Calculated properties

compound, space group, system, functional, result, experiment
AlSrLi3Te4, #215, -2% biaxial strain parallel to (001), DFT-PBE, volumetric mass density 3.824 g/cm^3; mean NN distance 2.771 Å; shortest bond length from Al to its first coordination sphere 2.637 Å; longest Al bond length in the first coordination shell 2.637 Å; strain component in the direction normal to (001) 1.958 %, -
cubic CaTiO3, Pm-3m, started as Cmmm, DFT-r2SCAN, volumetric mass density 3.930 g/cm^3; mean NN distance 2.089 Å; cell parameter a 3.858 Å; minimum distance from Ti to any other atom 1.929 Å, "a = 3.897 Å (cubic perovskite); CaTiO3 (perovskite, Pnma): density 3.98 g/cm³"
ordered CdS0.5Se0.5, #129, -, r²SCAN+rVV10, volumetric mass density 6.536 g/cm^3; mean NN distance 2.704 Å; cell parameter a 3.927 Å; c lattice constant 11.07 Å; average nearest-neighbor distance at the 3-coordinate Cd site 2.748 Å, -
B2 RuTi, -, [110] axis strained uniaxially by +1.2%, DFT-PBE, volumetric mass density 8.427 g/cm^3; mean NN distance 2.656 Å; shortest bond length from Ru to its first coordination sphere 2.656 Å; longest Ru bond length in the first coordination shell 2.687 Å; average lateral strain -0.355 %, -
ordered NaCl0.6Br0.4, #71, -, DFT-PBEsol, volumetric mass density 2.688 g/cm^3; mean NN distance 2.821 Å; cell parameter a 4.042 Å; unit-cell edge length b 5.744 Å; c lattice constant 20.29 Å; average nearest-neighbor distance at the 6-coordinate Na site 2.867 Å, -
TaHfN2, #123, -, DFT-PBEsol, volumetric mass density 14.70 g/cm^3; mean NN distance 2.219 Å; cell parameter a 3.138 Å; c lattice constant 4.445 Å; average nearest-neighbor distance at the 6-coordinate Ta site 2.220 Å, -
WTiO5, #107, -, DFT-PBEsol, volumetric mass density 4.268 g/cm^3; mean NN distance 1.843 Å; cell parameter a 5.127 Å; c lattice constant 9.227 Å; average nearest-neighbor distance at the 5-coordinate Ti site 1.885 Å, -
ScY2LaO6, #8, -, DFT-PBE, volumetric mass density 5.350 g/cm^3; mean NN distance 2.199 Å; cell parameter a 13.45 Å; unit-cell edge length b 3.491 Å; c lattice constant 6.715 Å; conventional-cell β 115.7 degrees, -
AlScHf2O7, C2, -, DFT-PBEsol, volumetric mass density 6.638 g/cm^3; mean NN distance 1.893 Å; cell parameter a 7.051 Å; unit-cell edge length b 7.447 Å; c lattice constant 5.281 Å; conventional-cell β 102.6 degrees, -
SnGe5Se6, #6, -, DFT-PBEsol, volumetric mass density 5.792 g/cm^3; mean NN distance 2.666 Å; cell parameter a 4.036 Å; unit-cell edge length b 11.93 Å; c lattice constant 5.693 Å; conventional-cell β 91.89 degrees, -
trigonal tellurium, #154, -, PBE+D3(BJ), volumetric mass density 6.601 g/cm^3; mean NN distance 2.914 Å; cell parameter a 4.315 Å; c lattice constant 5.973 Å; minimum distance from Te to any other atom 2.914 Å, "density 6.24 g/cm³ (hexagonal-rhombohedral, 293 K), a = 4.45 Å (A8, 293 K)"
NbTaWC3, #156, -, DFT (LDA), volumetric mass density 12.89 g/cm^3; mean NN distance 2.186 Å; cell parameter a 3.109 Å; c lattice constant 7.599 Å; average nearest-neighbor distance at the 6-coordinate W site 2.173 Å, -
AgAu, #221, -, DFT-PBE, volumetric mass density 14.04 g/cm^3; mean NN distance 2.861 Å; cell parameter a 3.303 Å; minimum distance from Au to any other atom 2.861 Å, -
Co3PdSi4, #146, -, DFT-PBE, volumetric mass density 7.005 g/cm^3; mean NN distance 2.349 Å; cell parameter a 6.389 Å; c lattice constant 7.957 Å; average nearest-neighbor distance at the 13-coordinate Pd site 2.624 Å, -
WTi3, P2/m, -, DFT-PBEsol, volumetric mass density 8.456 g/cm^3; mean NN distance 2.678 Å; cell parameter a 2.789 Å; unit-cell edge length b 4.427 Å; c lattice constant 5.332 Å; conventional-cell β 102.3 degrees, -
CdIn2S4 (cadmium indium sulfide), #42, -, DFT-r2SCAN, volumetric mass density 4.302 g/cm^3; mean NN distance 2.492 Å, CdIn2S4 (Fd-3m): density 5 g/cm³
V2ZrN3, #139, -, DFT-PBE, volumetric mass density 6.425 g/cm^3; mean NN distance 2.025 Å; cell parameter a 3.057 Å; c lattice constant 13.00 Å; average nearest-neighbor distance at the 6-coordinate V site 2.160 Å, -
Ag2CuSn, C2/m, at 0.5 GPa, DFT-PBEsol, volumetric mass density 9.590 g/cm^3; mean NN distance 2.746 Å; average nearest-neighbor distance at the 3-coordinate Ag site 2.666 Å, -
Pb2HfTiO6, P4/mmm, -, DFT-PBE, volumetric mass density 9.091 g/cm^3; mean NN distance 2.161 Å; cell parameter a 4.082 Å; c lattice constant 8.076 Å; average nearest-neighbor distance at the 6-coordinate Hf site 2.062 Å, -
Al2Ga3N5, R3m, -, DFT-PBEsol, volumetric mass density 5.020 g/cm^3; mean NN distance 1.916 Å; cell parameter a 3.147 Å; c lattice constant 38.55 Å; average nearest-neighbor distance at the 4-coordinate Al site 1.910 Å, -
Gd2NClI2, #115, -, DFT-PBEsol, volumetric mass density 6.623 g/cm^3; mean NN distance 2.859 Å; cell parameter a 4.790 Å; c lattice constant 6.752 Å; average nearest-neighbor distance at the 4-coordinate Gd site 2.646 Å, -
K3As (potassium arsenide), #225, -1% biaxial strain parallel to (110), DFT-PBEsol, volumetric mass density 2.502 g/cm^3; mean NN distance 3.441 Å; shortest bond length from K to its first coordination sphere 3.439 Å; longest K bond length in the first coordination shell 3.482 Å; strain component in the direction normal to (110) 0.461 %, "unstrained K3As (hexagonal, P63/mmc): density 2.14 g/cm³ (calculated density)"
LiLa, #221, -, DFT-PBEsol, volumetric mass density 4.377 g/cm^3; mean NN distance 3.300 Å; cell parameter a 3.811 Å; average nearest-neighbor distance at the 8-coordinate Li site 3.300 Å, -
RbTlH2, #123, -, DFT-PBEsol, volumetric mass density 6.226 g/cm^3; mean NN distance 2.921 Å; cell parameter a 3.371 Å; c lattice constant 6.849 Å; average nearest-neighbor distance at the 8-coordinate Tl site 2.907 Å, -
CdAu, #187, -, DFT-PBEsol, volumetric mass density 14.02 g/cm^3; mean NN distance 2.888 Å; cell parameter a 3.036 Å; c lattice constant 4.590 Å; minimum distance from Au to any other atom 2.888 Å, "CdAu (trigonal, P31m): density 14.02 g/cm³ (298 K, X-ray density, X-ray diffraction)"
Co3Pd2PtSi3, #38, -, DFT-PBEsol, volumetric mass density 9.983 g/cm^3; mean NN distance 2.333 Å; cell parameter a 3.580 Å; unit-cell edge length b 10.36 Å; c lattice constant 5.999 Å; average nearest-neighbor distance at the 15-coordinate Pt site 2.787 Å, -
ordered Sc0.5Ga0.5N, #227, -, DFT-PBEsol, volumetric mass density 5.744 g/cm^3; mean NN distance 2.163 Å; cell parameter a 8.707 Å, -
rhombohedral germanium monotelluride, -, -, r²SCAN+rVV10, volumetric mass density 6.109 g/cm^3; mean NN distance 2.813 Å; cell parameter a 4.174 Å; c lattice constant 10.82 Å; minimum distance from Ge to any other atom 2.813 Å, "density 6.17 g/cm³ (single crystal, 298 K), a = 4.156, c = 10.663 Å (rhombohedral)"
PbGe11, #156, -, DFT-PBE, volumetric mass density 5.499 g/cm^3; mean NN distance 2.525 Å; cell parameter a 4.126 Å; c lattice constant 20.61 Å; average nearest-neighbor distance at the 4-coordinate Pb site 2.702 Å, -
Al (aluminum), #225, -, DFT-PBEsol, volumetric mass density 2.767 g/cm^3; mean NN distance 2.840 Å; cell parameter a 4.016 Å; average nearest-neighbor distance at the 12-coordinate Al site 2.840 Å, "density 2.7 g/cm³ (fcc), a = 4.04 Å"
L10 iron platinum, -, -, DFT-PBEsol, volumetric mass density 15.45 g/cm^3; mean NN distance 2.664 Å; cell parameter a 2.688 Å; c lattice constant 3.734 Å; minimum distance from Pt to any other atom 2.664 Å, "a = 2.724, c = 3.72 Å (diffraction); FePt (tetraferroplatinum, tetragonal, P4/mmm): density 15.16 g/cm³"
HfPdSe4, P2/m, -, r²SCAN+rVV10, volumetric mass density 7.171 g/cm^3; mean NN distance 2.570 Å; cell parameter a 5.992 Å; unit-cell edge length b 3.741 Å; c lattice constant 6.208 Å; conventional-cell β 91.38 degrees, -